When Ca₂AgAuP₂ (P6̄m2) is calculated with PET-OMat-S (machine-learned potential), the wavenumber of the lowest-lying optical phonon at the Brillouin zone centre (negative if imaginary) is 61.36 cm⁻¹.
When YLuSi₂O₇ (C2) (uniaxial [010] strain of +1.5%) is calculated with PBEsol, the maximum first-shell Y–neighbour separation r_max is 2.334 angstrom and the ⟨ε⊥⟩ is -0.479 %.
When ScTaIn₂As₂ (F222) is calculated with PBEsol, the average DOS within approximately ±0.2 eV of the Fermi level is 0.467 states/eV per atom.
When spinel copper(II) gallate (Fd3̄m) is calculated with vdW-DF-cx (remark: not the ground state), the largest atomic spin magnetic moment is 0.545 Bohr magnetons.
We ran PBEsol on HfTa₃C₄ (Pm3̄m) and found that its K0 is 322 GPa.
We ran LDA on Zn₅HgTe₆ (P3m1) and found that its cell length a is 4.273 angstrom, its c is 21.00 angstrom, its crystal density is 6.466 g/cm³ and its mean distance to the closest neighbouring atom is 2.599 angstrom.
When 1T-HfSe2 (P-3m1) (+1.6% biaxial strain in the (0001) plane) is calculated with PBE+D3(BJ), the computed band gap Eg is 0.33 eV. Experiment gives unstrained HfSe2 (P-3m1) a band gap of 1.1 eV.
We ran PBE on In₃Ga₂As₅ (Cm) (-1% biaxial strain parallel to (100)) and found that its strain energy is 2.129 meV atom⁻¹ and its mean biaxial stress (tension positive) is -1.125 GPa.
We ran r2SCAN on Al4SbAs3 (P-43m) (+0.75% biaxial strain in the (001) plane) and found that its computed smallest valence-to-conduction band gap at the same k-point is 1.054 eV.
We ran PBEsol on B1 hafnium nitride and found that its K0 is 292 GPa. In the lab, it shows a bulk modulus of 306 GPa (rock salt, from single-crystal elastic constants).
We ran PBE on rock-salt lanthanum monotelluride and found that its cell length a is 6.488 angstrom, its crystal density is 6.482 g/cm³ and its mean distance to the closest neighbouring atom is 3.244 angstrom. Measurements on it find a = 6.445 Å (X-ray diffraction) and a density of 6.68 g/cm³ (cubic, theoretical density).
We ran LDA on WMo4 (Fmmm) (+2% biaxial strain in the (001) plane) and found that its average DOS within approximately ±0.2 eV of the Fermi level is 0.625 states/eV per atom.
When antifluorite potassium hexachloroplatinate is calculated with TPSS, the average volume per atom is 28.5 Å3/atom. Experiment gives K2PtCl6 (Fm-3m) a volume of 25.18 Å³/atom (98 K, diffraction).
When Ti₂Pd₃AlBr₂ (I4̄m2) (using the Ti₂Pd₃AlI₂ cell parameters) is calculated with PBE+D3(BJ), the average DOS within approximately ±0.2 eV of the Fermi level is 0.788 states/eV per atom, the spin polarization near the Fermi level is 14.73 % and the largest atomic spin magnetic moment is 0.562 Bohr magnetons.
When Pb2ZnO3 (C2/m) is calculated with r2SCAN, the average of the 4 shortest interatomic distances from the Pb site is 2.334 angstrom.
When BaCaPb₂O₆ (P4/mmm) is calculated with PBEsol, the wavenumber of the lowest-lying optical phonon at the Brillouin zone centre (negative if imaginary) is -205.1 cm⁻¹.
We ran GW (G0W0 from PBE) on YAlN₂ (P3m1) and found that its computed band gap Eg is 2.83 eV.
When CsRbMg₂Cl₆ (P6̄m2) ((0001) biaxial strain, ε∥ = -3%, ε⊥ = 0) is calculated with r2SCAN, the computed band gap Eg is 5.96 eV.
We ran PBE on MgAl₂ (Fd3̄m) (+0.75% biaxial strain parallel to (001)) (remark: without LO-TO splitting) and found that its top zone-centre optical mode is 431 cm⁻¹.
We ran r2SCAN on Ag₃Al (Fm3̄m) and found that its elastic constant C44 is 54.04 GPa and its Poisson's ratio νH in the Hill approximation is 0.425.
When WMoSe₂Te₂ (P6̄m2) is calculated with PBE+D3(BJ), the electron effective mass m* is 0.70 m_0.
We ran r2SCAN on ScLaBiFeO₆ (R3) (uniaxial [0001] strain of -0.75%) (remark: not the ground state) and found that its largest atomic spin magnetic moment is 3.858 Bohr magnetons, its strain energy is 0.283 meV atom⁻¹ and its axial stress under uniaxial loading (tensile positive) is -0.941 GPa.
We ran AM05 on InGaAlP₃ (P3m1) and found that its hole conductivity effective mass (directional harmonic mean) is 0.246 m_0.
When Sr₂HfTiO₆ (P4/mmm) (uniaxial [001] strain of +2.4%) is calculated with PBEsol, the strain energy is 6.611 meV atom⁻¹ and the axial stress under uniaxial loading (tensile positive) is 6.893 GPa.